Calculated properties

BaMnSi in Cmcm; r2SCAN+rVV10; cell volume per atom: 30.0 Å3/atom
nickel(II) antimonate in P4_2/mnm; r2SCAN+U; cell volume per atom: 11.2 Å3/atom
15R-carborundum in R3m; DFT-r2SCAN; cell volume per atom: 10.3 Å3/atom [experimental value: SiC (P3m1): volume 10.35 Å³/atom (diffraction)]
BiSbSe3 in Pnma; r2SCAN+rVV10; cell volume per atom: 29.7 Å3/atom